Computed values

Task: estimate the hybrid DFT (HSE06) result for triclinic Pb₂AuI₇ (space group P-1).
Answer: calculated bandgap energy 1.53 eV

Task: estimate the optPBE-vdW result for trigonal GeSb₄Se₇ (space group P-3m1) ([1-100]–[0001] shear strain: +1.5%).
Answer: calculated bandgap energy 0.17 eV

Q: What does LDA+SOC give for tetragonal RhPd₃ (space group I4/mmm) (cell parameters taken from RhCu₃)?
A: The calculated bandgap energy is 0.00 eV.

Q: What does mBJ give for tetragonal AlBN₂ (space group P-4m2) (-1.5% strain applied along the [100] axis)?
A: The calculated bandgap energy is 4.02 eV.

Q: What does hybrid DFT (HSE06) give for cubic ordered GaP₀.₂₅As₀.₇₅ (space group P-43m)?
A: The calculated bandgap energy is 1.65 eV.
In the lab, GaP0.25As0.75 (alloy, F-43m) shows a band gap of 1.72 eV (film, photoluminescence).

Q: What does hybrid DFT (HSE06) give for Sc6O (space group P-31m)?
A: The calculated bandgap energy is 0.00 eV.

Q: What does DFT (PBEsol) give for wurtzite boron phosphide (ε_biax = +1.5% in the (11-20) plane)?
A: The calculated bandgap energy is 0.82 eV.
Experiment gives unstrained BP (zinc blende, F-43m) a band gap of 2.0 eV.

Q: What does DSH give for MgZn2O3 (space group Immm)?
A: The calculated bandgap energy is 2.68 eV.
Measurements on MgZn2O3 (alloy, P63mc) find a band gap of 3.99 eV (film, optical transmission).

Q: What does r2SCAN+rVV10 give for Ti3InN (space group Pm-3m)?
A: The calculated bandgap energy is 0.00 eV.

Q: What does hybrid DFT (HSE06) give for tetragonal Al₂CO (aluminum monoxycarbide) (space group I-42d)?
A: The calculated bandgap energy is 2.85 eV.

Task: estimate the AM05 result for monoclinic ordered Ga₀.₅Al₀.₅N (space group Cm).
Answer: calculated bandgap energy 3.04 eV

Q: What does HISS give for Cd2Zn3STe4 (space group R3m)?
A: The calculated bandgap energy is 1.40 eV.

Q: What does DFT (LDA) give for ferroelectric lithium niobate (ε_biax = +1% in the (0001) plane)?
A: The calculated bandgap energy is 3.52 eV.
When unstrained LiNbO3 (R3c) is measured, the optical gap is 3.83 eV (optical absorption).

Task: estimate the r2SCAN+D3(BJ) result for ScVO4 (space group Cmcm).
Answer: calculated bandgap energy 3.45 eV
Experiment gives ScVO4 (I41/amd) an optical gap of 3.49 eV (77 K, lowest band of the luminescence excitation spectrum).

Task: estimate the hybrid DFT (HSE06) result for hexagonal LuAuGe (space group P6₃mc).
Answer: calculated bandgap energy 0.00 eV

Q: What does B3LYP give for trigonal CdTiSeO₆ (space group P312)?
A: The calculated bandgap energy is 3.31 eV.

Q: What does r2SCAN0 give for trigonal Ba₃OS₂ (space group P-3m1)?
A: The calculated bandgap energy is 3.98 eV.

Q: What does hybrid DFT (HSE06) give for Li2HgSe (space group Fm-3m)?
A: The calculated bandgap energy is 0.19 eV.

Q: What does DFT (PBEsol) give for tetragonal Sr₂TiSnO₆ (space group I4/m)?
A: The calculated bandgap energy is 3.05 eV.

Q: What does hybrid DFT (HSE06) give for 9R-BaRuO3 (space group R-3m) (+5.4% shear strain between [1-100] and [11-20])?
A: The calculated bandgap energy is 0.00 eV.

Q: What does DFT (r2SCAN) give for trigonal Li₂Nb₂Se₃O (space group P3m1)?
A: The calculated bandgap energy is 0.79 eV.

Q: What does rMGGAC give for orthorhombic HfO₂ (hafnium oxide) (space group Pca2₁) (ε_biax = -2% in the (001) plane)?
A: The calculated bandgap energy is 5.06 eV.
When unstrained HfO2 (monoclinic, P21/c) is measured, the band gap is 5.7 eV.

Q: What does mBEEF give for trigonal Sc₂InN₃ (space group P-3m1) (at p = 8 GPa)?
A: The calculated bandgap energy is 1.53 eV.

Task: estimate the TASK result for tetragonal AgGaSe₂ (silver gallium selenide) (space group P-4m2).
Answer: calculated bandgap energy 1.00 eV
In the lab, AgGaSe2 (I-42d) shows a band gap of 1.83 eV.